First-principles data

Formula & Symmetry & Case & Method & Atomic volume [A^3/atom] & measured \\
\hline
LiGeSi2As3 & Pnma & - & r2SCAN+rVV10 & 22.6 & - \\
Ca₄TiN₄ & P1̄, no. 2 & - & r²SCAN & 15.7 & volume 15.77 Å³/atom (diffraction) \\
Ni3SnSb & P-6m2 & - & r²SCAN & 15.3 & - \\
TlGd₉O₁₄ & R3m, no. 160 & - & r²SCAN & 15.1 & - \\
Li2AgSb & F-43m & - & r2SCAN+rVV10 & 17.9 & volume 17.83 Å³/atom (diffraction) \\
Pd4PtIn2Al & Pbam & - & r2SCAN+rVV10 & 15.7 & - \\
KNbN2 & P212121 & - & r²SCAN & 18.5 & - \\
Cu₂MgZrO₄ & P2/m, no. 10 & - & r²SCAN & 12.6 & - \\
spinel HgAl₂S₄ & - & - & r2SCAN+rVV10 & 19.4 & HgAl2S4 (I-4): volume 22.07 Å³/atom (diffraction) \\
Sr6Mn2TiGe3O18 & P3m1 & - & r²SCAN & 11.1 & - \\
Ba₂InAs₂F & I4̄2d, no. 122 & - & r2SCAN+rVV10 & 28.4 & - \\
GdAg₈CuHg₁₄Ga₈S₃₂ & P4̄, no. 81 & - & r²SCAN & 23.6 & - \\
Rb₁₂Na₅MoBi₅Cl & Amm2, no. 38 & - & r2SCAN+rVV10 & 43.4 & - \\
MnTi₂O₆ & C2/m, no. 12 & - & r2SCAN+U & 11.1 & - \\
CsRbZn8Sb2Te6O32 & P-1 & - & r²SCAN & 13.5 & - \\
Ti3BO & Pmn21 & no spin & r²SCAN & 11.5 & - \\
IrTaO4 & P21/c & - & HSE & 11.3 & - \\
BiSb₃S₆ & P2₁/m, no. 11 & - & r2SCAN+rVV10 & 25.0 & - \\
BeAs₂O₆ & P4₂/mnm, no. 136 & - & r²SCAN & 8.5 & - \\
Ta₆Nb₃Hg₃N₄ & P3̄1m, no. 162 & - & GGA-PBEsol & 14.8 & - \\
Mg₂Al₂Te₂SeS₂ & P3̄m1, no. 164 & - & r2SCAN+rVV10 & 24.7 & - \\
CsSc₂S₃ & P3̄m1, no. 164 & - & r²SCAN & 22.9 & - \\
SrCuGaTeO6 & P-1 & - & r2SCAN+U & 13.3 & - \\
LuScSeS & R3m, no. 160 & - & r²SCAN & 20.1 & - \\